Computed values

r2SCAN predicts that triclinic Ti16Ge24Si8F (P1) (non-spin-polarized) has an average volume per atom of 15.4 Å3/atom. HSE06 predicts that orthorhombic Mg2PN3 (Cmc2_1) has an average volume per atom of 10.8 Å3/atom. In the lab, Mg2PN3 (Cmc21) shows a volume of 10.87 Å³/atom (diffraction). r2SCAN gives tetragonal Sc4AgIn3 (P4/mmm) an average volume per atom of 21.8 Å3/atom. r2SCAN gives Fe48ZnSn15 (Fmm2) an average volume per atom of 14.1 Å3/atom.